Calculated properties

crystal & space group & case & expt. & theory & remark & computed energy band gap [eV] \\
\hline
Au2Ag3Zn6 & - & (001)-cut slab, approximately 10 Å thick, indexed in the ordered unit cell, with Pt on the outermost Au sites & - & hybrid DFT (HSE06) & - & 0.0 \\
V6IrRh3 & Amm2 & - & - & DFT (r2SCAN) & - & 0.0 \\
UIr3 & Pm-3m & (111) surface, 6.9 Å film & bulk UIr3 (AuCu3 type, Pm-3m): band gap 0 eV (a metal, no gap) & DFT (PBEsol) & - & 0.0 \\
trigonal CsAgSnCl6 & P312 & - & - & HSEsol & - & 3.1 \\
monoclinic W3MoS8 & Pm & freestanding sheet, 1L & Mo0.25W0.75S2 (alloy, P63/mmc): optical gap 1.9 eV (1 layer, reflectance contrast at room temperature) & HSE06+D3(BJ) & - & 2.3 \\
Zr3Se2 & I4/mmm & (100) surface, 3.7 Å film & - & DFT (r2SCAN) & - & 0.0 \\
cubic hafnium monosilicide & Fm-3m & - & - & sX-LDA & - & 0.0 \\
orthorhombic BaSnRhGe2 & Fmm2 & - & - & hybrid DFT (HSE06) & - & 0.0 \\
SiGe & Cm & - & Si0.5Ge0.5 (alloy, amorphous): optical gap 1.43 eV (film, hydrogenated a-Si,Ge:H, about 50 at.% Ge, magnetron sputtered, Tauc plot) & HSE06@PBE & - & 1.0 \\
monoclinic HfTi2S6 & C2/m & - & - & r2SCAN+D3(BJ) & - & 0.5 \\
Hf2AlN MAX phase & P63/mmc & (10-10) facet, t_film = 13.7 Å & - & hybrid DFT (HSE06) & - & 0.0 \\
monoclinic CaIrB & C2/m & (110) facet, t_film = 10.9 Å & - & DFT (PBEsol) & - & 0.0 \\
LaFeF6 & Fm-3m & (001) surface, 4.3 Å film & - & HSE12 & - & 5.1 \\
SrPt2SnAs & P21/m & - & - & rMS-RPBEl & - & 0.0 \\
monoclinic SbSeO & C2 & freestanding sheet, 3L & - & r2SCAN+D3(BJ) & - & 1.7 \\
trigonal CuSnSb & P3m1 & - & - & optB88-vdW & - & 0.0 \\
tetragonal Rb2MgCl2Br2 & I4/mmm & - & - & HSEsol & - & 5.4 \\
monoclinic MgPd2Ag6 & C2/m & (100) facet, t_film = 11.5 Å & - & r2SCAN+rVV10 & - & 0.0 \\
orthorhombic BaAu2SnS4 & I222 & (010) facet, t_film = 7.7 Å & - & HISS & - & 3.3 \\
tetragonal BaCuGe3 & I4mm & (100) facet, t_film = 6.8 Å & - & hybrid DFT (HSE06) & - & 0.0 \\
orthorhombic Au2GaSn2 & Cmc21 & - & - & vdW-DF-cx & - & 0.0 \\
monoclinic IrSnS4 & P2/m & freestanding sheet, 1L & - & rVV10 & doubtful: the cells may differ in a second way, such as a distortion that only some of them made, so their differences needn't come from the stated change & 0.0 \\
trigonal WCuAl & P3112 & (0001) facet, t_film = 4.2 Å & - & hybrid DFT (HSE06) & - & 0.0 \\
V2IrRh5 & Amm2 & - & - & DFT (PBEsol) & - & 0.0 \\
hexagonal diiron silicide & P-62m & (10-10) facet, t_film = 22.2 Å & - & hybrid DFT (HSE06) & - & 0.0 \\
rhombohedral SrAu2Cu & R-3m & (10-10) facet, t_film = 3.8 Å & - & hybrid DFT (HSE06) & - & 0.0 \\
orthorhombic BiGaO3 & Pnma & (100) facet, t_film = 8.4 Å & - & PBEsol+D3(BJ) & - & 2.3 \\
FrCdI3 & C2/m & - & - & HSE03 & - & 3.6 \\
triclinic CuHg2BSe2S2 & P1 & - & - & DFT (PBEsol) & doubtful: the gap is so narrow that the bands may be crossed or inverted & 0.1 \\
Zr2InAl & I-4m2 & (100) surface, 10.4 Å film & - & DFT (r2SCAN) & - & 0.0 \\
monoclinic In4GaAs5 & Cm & - & In0.8Ga0.2As (alloy, zinc blende, F-43m): band gap 0.55 eV (film, 77 K, photoluminescence) & vdW-DF-C09 & - & 0.0 \\
Sc2PtPd & - & (110)-cut slab, approx. thickness 9 Å, Ru instead of the outermost Pd & - & HISS+SOC & - & 0.0 \\